DFT results

WSSe (R3m), ultrathin sheet, 1-layer-thick film / LAK / harmonic mean of the directional hole effective masses 0.445 mₑ
4H-GaSe / PBE+D3(BJ) / harmonic mean of the directional hole effective masses 0.211 mₑ [experimental value: GaSe (P63mc): hole mass 1.17 m_e (film, 3 layers, in the basal plane, room-temperature ARPES)]
CsPbI2Br perovskite (P4/mmm) / r2SCAN / harmonic mean of the directional hole effective masses 0.162 mₑ
Al4AsP3 (P-43m) / PBE / harmonic mean of the directional hole effective masses 0.315 mₑ / arithmetic mean of the Voigt and Reuss shear moduli 45.28 GPa / Young's modulus (Voigt–Reuss–Hill average) 114.0 GPa / ω_max(Γ) of the simulation cell 414.5 cm-1 / alloy formation enthalpy from the F-43m parent compounds AlAs and AlP 6.184 meV atom⁻¹ / Poisson's ratio (Hill) 0.259
LaLu5Sc2O12 (Cm) / mBJ (remark: doubtful) / harmonic mean of the directional hole effective masses 2.748 mₑ
Ba3HfTi2O9 (P-3m1) / WC (remark: doubtful) / harmonic mean of the directional hole effective masses 1.126 mₑ
RbAlGeO4 (P6_3) / revPBE+D3(BJ) (remark: doubtful) / harmonic mean of the directional hole effective masses 2.353 mₑ
SnGe2W3O15 (Cm) / PBEsol (remark: doubtful) / harmonic mean of the directional hole effective masses 4.409 mₑ
Sc6AlInN8 (Cm) / r2SCAN / harmonic mean of the directional hole effective masses 0.446 mₑ
BaSrNF (R3m) / PBE+D4 (remark: doubtful) / harmonic mean of the directional hole effective masses 3.876 mₑ
HfZrS4 (P2/m) / GLLB-SC / harmonic mean of the directional hole effective masses 0.715 mₑ
HfTiSi8C10 (Cm) / PBE / harmonic mean of the directional hole effective masses 0.804 mₑ / alloy formation enthalpy from the Imm2 parent compounds TiSi4C5 and HfSi4C5 0.268 meV atom⁻¹